Calculated properties

HSE06@PBE gives ordered Cd0.5Hg0.5S (P-4m2) a theoretical band gap of 1.2 eV.
Experimentally, As (grey amorphous) has a band gap of 1.2 eV (300 K). PBE+D3 gives arsenic (R-3m) a theoretical band gap of 0.0 eV.
DFT-PBE gives CuAu-ordered Al0.5In0.5As (+1.2% (001) biaxial strain) a theoretical band gap of 0.7 eV.
In experiments on SiC (hexagonal, P63mc), the band gap is 3.0 eV (293 K). PBE0@PBE predicts that carborundum (R-3m) has a theoretical band gap of 1.9 eV.
HSE06@PBE gives KMgSb (P4/nmm) (-1% (001) biaxial strain) a theoretical band gap of 1.9 eV.
DFT-PBEsol predicts that La2SSe2 (P-6m2) (-1% biaxial strain in the (10-10) plane) has a theoretical band gap of 1.2 eV.
mBJ gives YScAl2O6 (P-3m1) (+1.2% (10-10) biaxial strain) a theoretical band gap of 5.3 eV.
GW (G0W0 from PBE) gives ordered Cs0.5Rb0.5Cl (P-3m1) (+1% (0001) biaxial strain) a theoretical band gap of 7.6 eV.
DFT-PBE gives ordered NaTa0.5Nb0.5O3 (R3) (+3% (0001) biaxial strain) a theoretical band gap of 2.7 eV.
Experiment gives unstrained TiO2 (anatase, I41/amd) a band gap of 3.23 eV. B3LYP gives titanium(IV) oxide (P6_222) (-1% (10-10) biaxial strain) a theoretical band gap of 5.1 eV.
DFT-PBEsol predicts that LiCu4BiO4 (C2) (-0.5% (001) biaxial strain) has a theoretical band gap of 0.8 eV.
r2SCAN+rVV10 predicts that Cs2K2NCl (Pm) has a theoretical band gap of 0.0 eV.
Experiment gives unstrained Te (P3121) a band gap of 0.33 eV. HSE06+SOC gives trigonal tellurium (+2.4% (0001) biaxial strain) (remark: doubtful: the step to a band edge, which was taken from another method's bands, may not hold here) a theoretical band gap of 0.2 eV.
DFT-r2SCAN gives titanium monoarsenide (P6_3/mmc) a theoretical band gap of 0.0 eV.
PBE+D2 gives ordered MoSSe0.5Te0.5 (P3m1) (uniaxial strain ∥ [0001]: +2%, transverse dimensions constant) a theoretical band gap of 0.3 eV.
DFT-HSE06 gives In2AlSb2As (Imm2) (fixed In2GaSb2As cell) a theoretical band gap of 0.7 eV.
DFT-PBEsol predicts that MnFeCoNi5 (Pmm2) (+0.5% (001) biaxial strain) has a theoretical band gap of 0.0 eV.
Measurements on unstrained BaFe2S3 (Cmcm) find a band gap of 0.16 eV (Arrhenius fit of resistivity). DFT-PBE gives BaFe2S3 (Cmcm) (+1.5% uniaxial strain along [100], other dimensions held) (remark: doubtful) a theoretical band gap of 0.0 eV.
HSE06@PBE predicts that ordered KBr0.5I0.5 (P4/mmm) (strained +4.5% in shear between [100] and [001]) has a theoretical band gap of 4.0 eV.
rev-vdW-DF2 predicts that SrAl2ZrO6 (R32) has a theoretical band gap of 3.5 eV.
Experiment gives CdIn2Se4 (I-4) a band gap of 1.3 eV (β, indirect, absorption edge). DFT-PBE predicts that defect chalcopyrite cadmium indium selenide has a theoretical band gap of 0.9 eV.
B3LYP predicts that Ba2CaTi3O9 (P4/mmm) (on the lattice of Ba2SrTi3O9) has a theoretical band gap of 3.5 eV.
rSCAN gives ordered SnZr0.5Ti0.5O3 (Amm2) a theoretical band gap of 1.8 eV.
HSE06@PBE predicts that GeSi2O6 (C2) (+0.8% (100) biaxial strain) has a theoretical band gap of 6.7 eV.
Measurements on Ta2O5 (phase not stated) find a band gap of 4.0 eV (n-type). DFT-r2SCAN gives ditantalum pentoxide (Cmmm) (uniaxial strain ∥ [010]: +2%, transverse dimensions constant) a theoretical band gap of 2.6 eV.
DFT-PBEsol predicts that PdCo2Ni (P2_1/m) (+2% (100) biaxial strain) has a theoretical band gap of 0.0 eV.
DFT-PBE gives aluminum orthoniobate (P-4m2) a theoretical band gap of 2.2 eV.
DFT-PBE gives TiMo2Si6 (C222) a theoretical band gap of 0.0 eV.
When unstrained GaP0.5As0.5 (alloy, F-43m) is measured, the band gap is 2.05 eV. PBEsol+SOC predicts that CuPt-ordered Ga2PAs (R3m) (+0.8% uniaxial strain along [0001]) has a theoretical band gap of 0.6 eV.
In the lab, unstrained Si3N4 (amorphous) shows a band gap of 5.0 eV (298 K). HSE06@PBE gives β-Si3N4 (P63/m) (+2.25% biaxial strain in the (0001) plane) a theoretical band gap of 5.7 eV.
DFT-r2SCAN gives SnSi4CGe4 (Cm) (-0.8% biaxial strain in the (001) plane) a theoretical band gap of 0.0 eV.
When VN (Fm-3m) is measured, the band gap is 0 eV (NaCl type, a metal, no gap). DFT-HSE06 gives rock-salt vanadium(III) nitride (Fm-3m) a theoretical band gap of 0.0 eV.